Simulation summary

Calculations on KLiSe (P4/nmm, #129) with PBEsol+D3(BJ) yield a volume of 22.3 Å³ per atom. In the lab, KLiSe (P4/nmm) shows a volume of 24.62 Å³/atom (diffraction).
With r2SCAN, we obtain for PtAl<sub>3</sub> (R-3m, #166) (remark: without LO-TO splitting) a highest zone-center phonon frequency of 373 cm⁻¹.
With LDA, we obtain for CsRbMgSe<sub>2</sub> (I-4m2, #119) a lowest optical phonon at the zone centre (negative if imaginary) of -56.63 cm⁻¹.
With PET-OMat-S (machine-learned potential), we obtain for FeCo<sub>3</sub>Sn<sub>8</sub> (P422, #89) a shear modulus (Hill average) of 49.10 GPa, a Young's modulus (Hill average) of 123.0 GPa, a highest zone-centre vibration of the computed cell of 215.3 cm⁻¹, an energy of mixing from FeSn2 and CoSn2 in the I4/mcm structure of 14.56 meV/atom, a Poisson's ratio (Hill average) of 0.253 and a longitudinal speed of sound in a polycrystal of 4.124 km/s.